InScGe2O7 in C2, No. 5, in the unit cell of YScGe2O7 by AM05 -> theoretical smallest direct gap 2.722 eV
InAl2N3 in I-4m2, No. 119, +3% [110] uniaxial strain, lateral dimensions fixed by HSE06 -> theoretical smallest direct gap 2.728 eV
ordered AlP0.8As0.2 in I-4m2, No. 119 by PBEsol -> theoretical smallest direct gap 1.500 eV
Cs2OsO2F4 in C2/m, No. 12 by r²SCAN+D3(BJ)-ATM -> theoretical smallest direct gap 1.647 eV
Mg2AlNbO6 in R3, No. 146 by HISS -> theoretical smallest direct gap 6.559 eV, reciprocal of the direction-averaged inverse hole effective mass 1.596 mₑ
LaAsO4 in I41/amd by DD-RSH-CAM -> theoretical smallest direct gap 8.187 eV
Ba2SrH3O3Br3 in R3, No. 146, ε_[11-20] = +2%, uniaxial by DD-r²SCANH -> theoretical smallest direct gap 7.095 eV
Na2PbHgCl6 in R3, +1.5% uniaxial strain along [1-100] by PBEsol -> theoretical smallest direct gap 2.635 eV
ordered Sn0.5Ge0.5S0.25Se0.75 in R3m, No. 160 by HSEsol -> theoretical smallest direct gap 0.385 eV
NbGaF6 in P312, No. 149, biaxially strained by +1.6% in the (0001) plane by HSE06 -> theoretical smallest direct gap 4.319 eV
CaClI in C2/m, No. 12 by rVV10 -> theoretical smallest direct gap 3.893 eV
CsNaHgSe2 in I-4m2 by HSE06 -> theoretical smallest direct gap 1.388 eV
HfS3 in P21/m, No. 11, ε_[010] = -1.5%, uniaxial by rev-vdW-DF2 -> theoretical smallest direct gap 1.078 eV [experiment: HfS3 (monoclinic ZrSe3-type, P21/m): smallest direct gap 2.3 eV (nanostructure, UV-vis-NIR absorption)]
ordered In0.75Ga0.25Se in Cmcm, No. 63 by mBEEF -> theoretical smallest direct gap 0.821 eV
TlTeS in P1, No. 1, biaxially strained by +1.5% in the (001) plane by HSE06 -> theoretical smallest direct gap 1.673 eV
B-V2O5 in C2/c, No. 15, +3% [001]/[010] shear strain by GW (G0W0@HSE06) -> theoretical smallest direct gap 3.042 eV [experiment: unstrained V2O5 (Pmmn): smallest direct gap 2.3 eV (powder, diffuse reflectance)]
zinc-blende BN, biaxially strained by -0.5% in the (111) plane by DD-RSH-CAM -> theoretical smallest direct gap 11.74 eV [experiment: BN (hexagonal (layered), P63/mmc): smallest direct gap 6.42 eV (film, 300 K, photocurrent excitation spectroscopy)]
WAlO4 in C2/m by HSE06 -> theoretical smallest direct gap 2.393 eV
ordered In0.75Ga0.25N in R3m, No. 160 by HSE06 -> theoretical smallest direct gap 0.784 eV
ZrP2O6F2 in P-3m1, +3% biaxial strain in the (0001) plane by TASK -> theoretical smallest direct gap 5.307 eV
Cs6OSe2 in P-3m1, No. 164, in the unit cell of Cs6OPo2 by r2SCAN -> theoretical smallest direct gap 1.952 eV
Cs2SeI4 in I4/mmm, No. 139 by r²SCAN+D4 -> theoretical smallest direct gap 1.810 eV
cinnabar-type HgSe in P3221, No. 154, biaxially strained by +3% in the (11-20) plane, cell otherwise fixed by PBEsol+D3(BJ) -> theoretical smallest direct gap 0.526 eV [experiment: unstrained HgSe (F-43m): band gap 0.0 eV (zero-gap material)]
K3InI4 in I4/mmm, No. 139, ε_[100] = +3%, uniaxial by r2SCAN -> theoretical smallest direct gap 2.603 eV